Q: What does HSE12 give for Sn₃Sb₂As [I4/mmm]?
A: The calculated bandgap energy is 0.00 eV.

When Zn2In2O5 (phase not stated) is measured, the band gap is 2.9 eV (3.6e+20 carriers per cm³).
Q: What does HSEsol+SOC give for the Zn₂In₂O₅ (11-20) surface [R3m] (5.2 Å film)?
A: The calculated bandgap energy is 2.24 eV.

Task: estimate the HISS result for Yb5Si3 [P63/mcm].
Answer: calculated bandgap energy 0.00 eV

Task: estimate the HSE12 result for Mg₂Cd₆TeSSe₆ [P1].
Answer: calculated bandgap energy 2.22 eV

Q: What does HSE06 give for TiWCoPtSi₄ [Cm]?
A: The calculated bandgap energy is 0.00 eV.

Task: estimate the HSE06 result for Fr4K2I3Cl3 [P-3m1].
Answer: calculated bandgap energy 4.50 eV

Experiment gives bulk Hf3N4 (cubic (c-Hf3N4), I-43d) a band gap of 1.8 eV.
Q: What does r2SCAN+rVV10 give for the Hf₃N₄ (001) surface [C2/m] (10.8 Å film)?
A: The calculated bandgap energy is 2.01 eV.

Task: estimate the HISS result for the Bi₂O₂S (001) surface [Pnnm] (5.7 Å film).
Answer: calculated bandgap energy 1.27 eV

Task: estimate the HSE06 result for SrYAuSe₃ [P2₁/m].
Answer: calculated bandgap energy 1.20 eV

Q: What does MN12-SX give for Pb₃Hg₃SeTe₅ [Cm]?
A: The calculated bandgap energy is 1.10 eV.

Task: estimate the r2SCAN+rVV10 result for Ga₃BN₃P [P3m1].
Answer: calculated bandgap energy 0.65 eV

Q: What does HSE06+D3(BJ) give for VTe3 [P21/m]?
A: The calculated bandgap energy is 0.00 eV.

As measured, bulk HfO2 (monoclinic, P21/c) has a band gap of 5.7 eV.
Task: estimate the LDA result for the monoclinic HfO₂ (110) surface (10.8 Å film).
Answer: calculated bandgap energy 3.83 eV

Task: estimate the HSE06 result for the CdZnO₂ (010) surface [Cmc2₁] (19.0 Å film).
Answer: calculated bandgap energy 1.16 eV

Q: What does HISS+SOC give for La4CoBi2 [Cmmm]?
A: The calculated bandgap energy is 0.00 eV.

Task: estimate the BLYP result for the (110) surface of YCrO4 [I41/amd] (5.0 Å film) (remark: doubtful: the gap is so narrow that the bands may be crossed or inverted).
Answer: calculated bandgap energy 0.03 eV

Q: What does HSE06 give for Os₄Sb₄TeS₃ [P1]?
A: The calculated bandgap energy is 1.71 eV.

Q: What does HSE03 give for a (010)-cut slab of HfZr₃Nb (about 14 Å thick (on the ordered crystal's own axes), with Sc for the outermost Zr)?
A: The calculated bandgap energy is 0.00 eV.

Task: estimate the r2SCAN+D4 result for the Sr₄Ca₃Au₂ (010) surface [C2/m] (6.2 Å film).
Answer: calculated bandgap energy 0.00 eV

In experiments on HGaO2 (Pnma), the band gap is 4.9 eV (nanostructure, UV-vis absorption).
Q: What does HSE06 give for alpha-HGaO₂?
A: The calculated bandgap energy is 5.45 eV.

Q: What does mBEEF give for the VHfTaC₃ (100) surface [I4mm] (9.4 Å film)?
A: The calculated bandgap energy is 0.00 eV.

Q: What does HSE12+SOC give for the (10-10) surface of Ba2MgF6 [P-3m1] (19.9 Å film)?
A: The calculated bandgap energy is 7.24 eV.

Q: What does HSE06 give for BiGaO₃ [R-3] (remark: doubtful: it relaxed to a cell whose proportions differ from the given one's by over 8%)?
A: The calculated bandgap energy is 4.57 eV.

Task: estimate the r2SCAN result for MgBeSi₂As₄ [I-4].
Answer: calculated bandgap energy 1.48 eV